Calculations on BeCsCl3 in C2/m with DFT-r2SCAN yield an atomic volume of 28.7 Å3/atom.

With SevenNet-l3i5 (machine-learned potential), we obtain for Cd5ZnB2P2O14 in P1 an atomic volume of 13.5 Å3/atom.

Calculations on RhIrTi in P2/c with DFT-PBEsol yield an atomic volume of 14.2 Å3/atom.

Calculations on YLa7O12 in Pm with DFT-r2SCAN yield an atomic volume of 15.5 Å3/atom.

With vdW-DF3-opt1, we obtain for Zr3O in P-31c an atomic volume of 17.6 Å3/atom. As measured, Zr3O (R-3c) has a volume of 17.83 Å³/atom (diffraction).

Calculations on Sc4PS2 in Cmcm with DFT-PBEsol yield an atomic volume of 18.0 Å3/atom.

With DFT-PBEsol, we obtain for Al4Te3SSe2 in Cm an atomic volume of 30.9 Å3/atom.

Calculations on PbGe3Sn8S8Te2Se2 in Cm with DFT-r2SCAN yield an atomic volume of 27.3 Å3/atom.

With DFT-PBEsol, we obtain for PtNi2Co8 in C2/m an atomic volume of 10.9 Å3/atom.

With SG4, we obtain for Y3Ca2LiS6 in C2/m an atomic volume of 20.6 Å3/atom.

Calculations on RhNi2PdO6 in R3 with PET-OMat-S (machine-learned potential) yield an atomic volume of 10.5 Å3/atom.

With DFT-r2SCAN, we obtain for SnY5Se4 in I4/m an atomic volume of 25.3 Å3/atom.

With rigid-ion Morse (force field), we obtain for MgZn2O3 in Pmn21 an atomic volume of 11.8 Å3/atom.

With DFT-PBEsol, we obtain for PtPd8 in I4/mmm an atomic volume of 14.6 Å3/atom.

Calculations on Ti3MoAlCo in Amm2 with DFT-r2SCAN yield an atomic volume of 15.2 Å3/atom.

Calculations on Ti5B3Si2 in C2/m with DFT-PBEsol yield an atomic volume of 13.1 Å3/atom.